Within r²SCAN, NiPdSi in P4/nmm, #129 is found to have an electronic DOS in a window of about ±0.2 eV centered on the Fermi energy of 0.131 states/eV per atom. Within r2SCAN+D3(BJ), VZrPt<sub>2</sub>S<sub>8</sub> in P3m1, #156 is found to have an electronic DOS in a window of about ±0.4 eV centered on the Fermi energy of 0.269 states/eV per atom, a spin polarisation of the electronic states near the Fermi level of 68.41 % and a maximum site-projected spin moment of 1.393 μB. ScGeIO6 in P312 (on the lattice of ScPbIO6) was studied in MS-B86bl, where its median optical transition energy equals 6.090 eV. In experiments on SeO2 (selenolite, tetragonal, P42/mbc), the density is 4.161 g/cm³ (299 K, X-ray diffraction). Within rev-vdW-DF2, SeO<sub>2</sub> in I4<sub>1</sub>/amd, #141 is found to have a ρ of 4.646 g/cc, an average nearest-neighbour interatomic distance of 2.053 angstrom, a lattice constant a of 4.035 angstrom, a c-axis lattice parameter of 9.744 angstrom and a minimum nearest-neighbour distance for Se of 2.053 angstrom. Within MACE-MPA-0 (machine-learned potential), PtCoNi6 in Pmm2 is found to have an isotropic shear modulus μ (Hill approximation) of 85.38 GPa, an aggregate Young's modulus Y (VRH) of 225.9 GPa, a Poisson's ratio (Hill) of 0.323, a speed of sound (longitudinal, polycrystalline) of 5.491 km s⁻¹, a transverse sound velocity v<sub>t</sub> of the polycrystalline aggregate of 2.806 km s⁻¹ and a Debye characteristic temperature from elastic data of 413.4 K. Within PET-OMat-S (machine-learned potential), EuHg in R-3m, #166 (remark: doubtful: it relaxed to a cell whose proportions differ from the given one's by over 8%) is found to have a bulk modulus of 28 GPa. Sr<sub>5</sub>Ga<sub>5</sub>Si in P-6m2, #187 was studied in r²SCAN, where its ρ equals 4.631 g/cc, its average nearest-neighbour interatomic distance equals 3.024 angstrom, its lattice constant a equals 5.694 angstrom, its c-axis lattice parameter equals 10.41 angstrom and its ⟨d<sub>NN</sub>⟩ (Si site, 5-fold coordination) equals 3.316 angstrom. Within r²SCAN, Pd<sub>4</sub>CuIn<sub>5</sub> in P3m1, #156 (+1% biaxial strain in the (0001) plane) is found to have a lattice constant a of 3.261 angstrom, a c-axis lattice parameter of 20.44 angstrom, a ρ of 9.380 g/cc, an average nearest-neighbour interatomic distance of 2.712 angstrom, a shortest In–neighbor distance in the first coordination shell of 2.688 angstrom and a maximum first-shell In–neighbour separation r<sub>max</sub> of 2.777 angstrom. Experimentally, unstrained MoAs2 (C2) has a volume of 16.77 Å³/atom (diffraction). MoAs<sub>2</sub> in C2/m, #12 (+3.6% biaxial strain in the (001) plane) was studied in r²SCAN, where its volume per atom equals 18 A^3/atom. Within r²SCAN, Zr<sub>3</sub>NiO in Cmcm, #63 (+2.25% biaxial strain in the (010) plane, other dimensions held) is found to have an average nearest-neighbour interatomic distance of 2.399 angstrom, a shortest Ni–neighbor distance in the first coordination shell of 2.688 angstrom and a maximum first-shell Ni–neighbour separation r<sub>max</sub> of 2.690 angstrom. U<sub>2</sub>Rh<sub>2</sub>Sn in P4/mbm, #127 was studied in PET-OMat-S (machine-learned potential), where its volume per atom equals 21 A^3/atom. Within MS2, MnCN2 in P63/mmc (remark: not the ground state) is found to have a maximum site-projected spin moment of 4.486 μB.